As measured, unstrained Lu2Si2O7 (C2/m) has an optical gap of 7.15 eV (10 K, exciton peak in synchrotron VUV luminescence excitation).
Q: What does DD-RSH-CAM+SOC give for beta-lutetium disilicate (-3% biaxial strain parallel to (100))?
A: The calculated direct band gap is 8.572 eV.

Task: estimate the GGA-PBEsol result for BaScCuTe₃ (Cmcm, no. 63) (remark: without LO-TO splitting).
Answer: ω_max(Γ) 215 cm^-1

Task: estimate the HSE result for ZnBeAsH (P3m1, no. 156).
Answer: calculated band gap Eg 0.00 eV

Task: estimate the MACE-MPA-0 (machine-learned potential) result for ordered Hf₀.₅Zr₀.₅As₀.₅P₀.₅ (P-6m2, no. 187) (remark: without LO-TO splitting).
Answer: ω_max(Γ) 342 cm^-1